According to HSE06, Bi3 Mo1 O7 (space group C2) has a computed smallest direct band-gap energy Eg,dir of 2.09 eV, a mass per unit volume of 8.48 g/cm^3 and an energy relative to competing phases of 71 meV per atom.
According to HSE06, Ag1 Al1 Mg2 Te4 (space group I4̄2m) has a computed smallest direct band-gap energy Eg,dir of 2.64 eV, a computed Eg (with SOC) of 2.41 eV, a mass per unit volume of 4.46 g/cm^3 and an energy relative to competing phases of 3 meV per atom.
According to HSE06, ferroelectric orthorhombic HfO₂ has a computed smallest direct band-gap energy Eg,dir of 6.34 eV. Experiment gives HfO2 (monoclinic, P21/c) a smallest direct gap of 5.61 eV (powder, 300 K, diffuse reflectance).
According to HSE06, Cd1 Cs1 Er1 Te3 (space group Cmcm) (remark: 4f levels left out) has a computed smallest direct band-gap energy Eg,dir of 2.27 eV.
According to r2SCAN+U, YCr2SbO8 (space group P21) has a computed smallest direct band-gap energy Eg,dir of 0.42 eV.
At the HSEsol level, Ge1 Te3 (space group P2₁/c) shows a computed smallest direct band-gap energy Eg,dir of 0.81 eV, a computed Eg (with SOC) of 0.59 eV, a mass per unit volume of 5.50 g/cm^3 and an energy relative to competing phases of 52 meV per atom.
At the HSE06 level, Bi1 Ca1 Li1 (space group Pnma) shows a computed smallest direct band-gap energy Eg,dir of 1.09 eV.
According to HSE06, Cu5 I6 Li1 (space group P3m1) has a computed smallest direct band-gap energy Eg,dir of 3.10 eV and a computed Eg (with SOC) of 2.81 eV.
At the HSE06 level, Ca1 Mg1 O2 (space group P4̄m2) shows a computed smallest direct band-gap energy Eg,dir of 4.95 eV, a mass per unit volume of 2.74 g/cm^3 and an energy relative to competing phases of 237 meV per atom.
At the HSE06 level, K2 Ni1 P2 (space group Cmcm) shows a computed smallest direct band-gap energy Eg,dir of 1.87 eV.
At the HSE06 level, As2 Co1 Hf1 Y1 (space group P6₃mc) shows a computed smallest direct band-gap energy Eg,dir of 0.28 eV.
At the HSE06 level, PKU-5 (Al4B6O15) shows a computed smallest direct band-gap energy Eg,dir of 7.94 eV.
At the HSE06 level, Ga2 In1 Te3 (space group C2/m) shows a computed smallest direct band-gap energy Eg,dir of 1.63 eV.
At the HSE06 level, hexagonal InGaO₃ (space group P6₃/mmc) shows a computed smallest direct band-gap energy Eg,dir of 3.54 eV, a computed Eg (with SOC) of 3.31 eV, a mass per unit volume of 6.73 g/cm^3 and an energy relative to competing phases of 10 meV per atom. As measured, InGaO3 (β-Ga2O3 type, C2/m) has a band gap of 3.3 eV (approximate).
At the r2SCAN+U level, Li1 Ni1 O4 V1 (space group P4₃22) shows a computed smallest direct band-gap energy Eg,dir of 2.77 eV.
According to HSE06, orthorhombic InS has a computed smallest direct band-gap energy Eg,dir of 2.42 eV. Experiment gives it a smallest direct gap of 2.58 eV (orthorhombic, single crystal, 10 K, optical absorption).